DFT results

When Co₃PdPtCu (C2, #5) is calculated with r2SCAN, the largest atomic magnetic moment is 2.11 μB, the Js is 1.00 T, the spin polarization ratio at the Fermi energy (absolute value) is 59 % and the energy of the lowest non-ferromagnetic order relative to the ferromagnetic state is 93.6 meV per magnetic atom.

We ran r2SCAN+U on FePO4 (Cc) and found that its EFM − E_min (minimum over collinear and non-collinear orders) is 15 meV per magnetic atom.

We ran PBEsol on LuZr₂Co (Cmcm, #63) and found that its magnetization M is 0.00 Bohr magnetons per atom.

When CsAuTe (Cmcm, #63) is calculated with HSEsol, the mean atomic volume is 41.7 A^3/atom. In the lab, CsAuTe (Pmma) shows a volume of 39.55 Å³/atom (diffraction).

When Tl₂NiCrCl₆ (P4/mmm, #123) is calculated with r2SCAN+U, the calculated density is 5.15 g/cm^3, the decomposition energy (negative if stable) is 62 meV per atom and the DOS at the Fermi level is 0.10 per eV per atom.

We ran HSE06 on Ra₃BaGe₂ (P2₁/m, #11) and found that its theoretical minimum direct band gap is 0.28 eV.

We ran r2SCAN on YCuP (P6₃/mmc, #194) and found that its mean atomic volume is 17.5 A^3/atom.

When BiCr2AsO6 (R3) is calculated with r2SCAN+U, the mean atomic volume is 14.1 A^3/atom.

When CuGa₂AlO₅ (P-6m2, #187) is calculated with HSE06, the magnetization M is 0.00 Bohr magnetons per atom.

When Cs₂TeAt₄I₂ (I4/mmm, #139) is calculated with HSE06, the theoretical minimum direct band gap is 1.60 eV.

When cubic double perovskite Ba₂ZnUO₆ is calculated with r2SCAN+U, the calculated density is 7.55 g/cm^3 and the decomposition energy (negative if stable) is 8 meV per atom.

We ran r2SCAN on CaLa4Si3O13 (P63) and found that its ε_elec from r2SCAN is 3.54.

We ran r2SCAN on BaBOF₃ (P2₁, #4) and found that its ΔEf is -3.56 eV atom⁻¹.

When CaH(BH4) (Pmn21) is calculated with HSE06, the theoretical band gap is 4.84 eV.

We ran r2SCAN+U on Cs₂MnO₃ (C2/c, #15) and found that its mean atomic volume is 19.8 A^3/atom.

When Ba(BF4)2 (P422) is calculated with r2SCAN, the ε_elec from r2SCAN is 1.83.

When Zr₅Pb₃C (P6₃/mcm, #193) is calculated with PBE, the mean atomic volume is 21.2 A^3/atom.

When GdCo₃Si₂ (P6/mmm, #191) is calculated with r2SCAN, the modulus of rigidity is 114 GPa and the elastic modulus is 282 GPa.

We ran r2SCAN on Hf₂Zr₃O₁₀ (C2/m, #12) and found that its ΔEf is -3.70 eV atom⁻¹.

We ran r2SCAN on hexagonal BaVS₃ and found that its mean atomic volume is 22.4 A^3/atom. When BaVS3 (P63/mmc) is measured, the volume is 22.06 Å³/atom (diffraction).

When Rb₂TiIrO₆ (Cmc2₁, #36) is calculated with r2SCAN, the mean atomic volume is 13.9 A^3/atom.

When SrLa₂O₃(O₂) (P6₃/mmc, #194) is calculated with r2SCAN, the theoretical minimum direct band gap is 3.82 eV.

When Ba3CuNiO5 (Pmmn) is calculated with r2SCAN+U, the ΔEf is -2.16 eV atom⁻¹.

We ran r2SCAN on CaAuAs (P6₃/mmc, #194) and found that its mean atomic volume is 22.4 A^3/atom.

When K₅Co₂F₁₂ (C2/m, #12) is calculated with r2SCAN+U, the ΔEf is -2.62 eV atom⁻¹.

We ran r2SCAN+U on FeF₂ (C2/m, #12) (remark: the magnetic order is undecided) and found that its largest atomic magnetic moment is 3.47 μB, its Js is 0.00 T and its energy of the lowest non-ferromagnetic order relative to the ferromagnetic state is 0.0 meV per magnetic atom. When FeF2 (P42/mnm) is measured, the ordered moment is 4 μB (for Fe, 23 K). When FeF2 (amorphous) is measured, the saturation moment per atom is 1.3 μB (film, approximate; saturated at high field, below 21 K, magnetization).

We ran r2SCAN on RbAu₃P₆ (P2/m, #10) and found that its bulk modulus B0 is 33 GPa.

When Au(AsF₆)F₂ (P-1, #2) is calculated with r2SCAN+D4, the magnetization M is 0.00 Bohr magnetons per atom.

We ran r2SCAN on Zr₃CoZn₂ (P4/mmm, #123) and found that its ΔEf is -0.31 eV atom⁻¹.

We ran r2SCAN+D4 on SbAsTe₃ (R3m, #160) and found that its ΔEf is -0.05 eV atom⁻¹.

When AgAlTe₂ (P4₁2₁2, #92) is calculated with r2SCAN+rVV10, the ΔEf is -0.33 eV atom⁻¹.

When Be₄Te₃Se (P-4m2, #115) is calculated with r2SCAN, the calculated density is 4.87 g/cm^3, the decomposition energy (negative if stable) is 28 meV per atom and the cohesive energy per atom is 3.62 eV atom⁻¹.